formula	space group	case	theory	result	experimental value
PbSnSSe	R3m	-	PBE0@PBE	theoretical widest band gap in the vicinity of the Fermi level 1.116 eV; theoretical electronic gap between occupied and empty levels 1.116 eV	-
monoclinic ordered Hg₀.₂Mg₀.₈S	Cm	-	HSE06 hybrid DFT	theoretical widest band gap in the vicinity of the Fermi level 2.344 eV; theoretical electronic gap between occupied and empty levels 2.344 eV	-
Hf2TiSnO8	Immm	neutral Ti-on-Hf antisite, 24-atom cell	HSE06 hybrid DFT	theoretical widest band gap in the vicinity of the Fermi level 3.432 eV; theoretical electronic gap between occupied and empty levels 3.432 eV	-
rhombohedral Sb₂Se₂Te	R3m	under +2% of biaxial strain in the (0001) plane	PBE+D3(BJ)	theoretical widest band gap in the vicinity of the Fermi level 0.241 eV; theoretical electronic gap between occupied and empty levels 0.241 eV	-
monoclinic AlB₅N₆	Cm	phosphorus dopant on a nitrogen site (site 3 of 6), 1 in 24	DFT-LDA	theoretical widest band gap in the vicinity of the Fermi level 3.903 eV; theoretical electronic gap between occupied and empty levels 3.903 eV	-
hexagonal ordered InGa₀.₅Al₀.₅O₃	P-6m2	neutral aluminum-on-indium antisite defect, 30-atom cell	DFT (PBE)	theoretical widest band gap in the vicinity of the Fermi level 1.752 eV; theoretical electronic gap between occupied and empty levels 1.752 eV	-
AgTlSe	Pnma	Sb substituting for Se, 1 in 8	DFT-LDA	theoretical widest band gap in the vicinity of the Fermi level 0.324 eV; theoretical electronic gap between occupied and empty levels 0.000 eV	-
gamma-Ge3N4	Fd-3m	S substituting for N, 1 in 16	r2SCAN meta-GGA	theoretical widest band gap in the vicinity of the Fermi level 0.984 eV; theoretical electronic gap between occupied and empty levels 0.000 eV	-
ZnH2O2	-	sheet	HSE06@PBE	theoretical widest band gap in the vicinity of the Fermi level 4.259 eV; theoretical electronic gap between occupied and empty levels 4.259 eV	-
kesterite-type CZGeSe	-	neutral germanium vacancy, 32-atom cell	r2SCAN meta-GGA	theoretical widest band gap in the vicinity of the Fermi level 0.249 eV; theoretical electronic gap between occupied and empty levels 0.000 eV	undoped Cu2ZnGeSe4 (I-4): band gap 1.38 eV (powder, diffuse reflectance)
trigonal ordered Cd₀.₁₂₅Mg₀.₈₇₅S₀.₇₅Te₀.₂₅	P3m1	-	revPBE	theoretical widest band gap in the vicinity of the Fermi level 0.931 eV; theoretical electronic gap between occupied and empty levels 0.931 eV	-
triclinic ordered Cd₀.₅Hg₀.₅Se	P1	neutral selenium vacancy (site 4 of 6), 24-atom cell	DFT (PBEsol)	theoretical widest band gap in the vicinity of the Fermi level 0.491 eV; theoretical electronic gap between occupied and empty levels 0.491 eV	-
rhombohedral CdTiPAs	R3m	oxygen dopant on a phosphorus site, 12.5% O	DFT (PBE)	theoretical widest band gap in the vicinity of the Fermi level 0.508 eV; theoretical electronic gap between occupied and empty levels 0.000 eV	-
GaInN2	P3m1	-	PBE0@PBE	theoretical widest band gap in the vicinity of the Fermi level 1.965 eV; theoretical electronic gap between occupied and empty levels 1.965 eV	In0.5Ga0.5N (alloy, wurtzite, P63mc): band gap 1.75 eV (film, 295 K, optical absorption)
tetragonal Pb₂F₂ClBr	P4mm	sulfur dopant on a chlorine site, 1 in 4	HSE06 hybrid DFT	theoretical widest band gap in the vicinity of the Fermi level 1.913 eV; theoretical electronic gap between occupied and empty levels 1.857 eV; total spin moment per cell 1 μ_B; highest spin moment of any atom 0.529 μ_B	-
MgCdZnTe3	P3m1	neutral Zn-on-Mg antisite, 24-atom cell	DFT-LDA	theoretical widest band gap in the vicinity of the Fermi level 1.024 eV; theoretical electronic gap between occupied and empty levels 1.024 eV	-
orthorhombic disilicon dinitride oxide (Si₂N₂O)	Cmc2₁	boron dopant on a silicon site, 1 in 12	PW91	theoretical widest band gap in the vicinity of the Fermi level 5.149 eV; theoretical electronic gap between occupied and empty levels 0.054 eV	-
wurtzite aluminium nitride	-	neutral nitrogen self-interstitial, 36-atom cell	DFT (PBEsol)	theoretical widest band gap in the vicinity of the Fermi level 2.021 eV; theoretical electronic gap between occupied and empty levels 0.169 eV	undoped AlN (wurtzite, P63mc): band gap 6.2 eV (300 K, direct)
KBe2BO3F2	R32	neutral F vacancy, 36-atom cell	r2SCAN+rVV10	theoretical widest band gap in the vicinity of the Fermi level 4.909 eV; theoretical electronic gap between occupied and empty levels 0.990 eV	undoped KBe2BO3F2 (R32): optical gap 8.43 eV (UV absorption edge)
monoclinic GeSi₂N₄	P2₁/m	-	PBE+D3(BJ)	theoretical widest band gap in the vicinity of the Fermi level 3.502 eV; theoretical electronic gap between occupied and empty levels 3.502 eV	-
MnHfO3	R3c	neutral O vacancy, 40-atom cell	HSE06 hybrid DFT	theoretical widest band gap in the vicinity of the Fermi level 2.168 eV; theoretical electronic gap between occupied and empty levels 2.168 eV; total spin moment per cell 0.000 μ_B; highest spin moment of any atom 4.063 μ_B	-
SnSiO4	Cmmm	-	HSE06 hybrid DFT	theoretical widest band gap in the vicinity of the Fermi level 3.632 eV; theoretical electronic gap between occupied and empty levels 3.632 eV	-
LiAl5O8	Pmna	-	HSE06@PBE	theoretical widest band gap in the vicinity of the Fermi level 6.948 eV; theoretical electronic gap between occupied and empty levels 6.948 eV	-
tetragonal ordered BaZr₀.₅Hf₀.₅O₃	P4/mmm	neutral barium vacancy, 30-atom cell	DFT (PBEsol)	theoretical widest band gap in the vicinity of the Fermi level 3.432 eV; theoretical electronic gap between occupied and empty levels 0.000 eV	-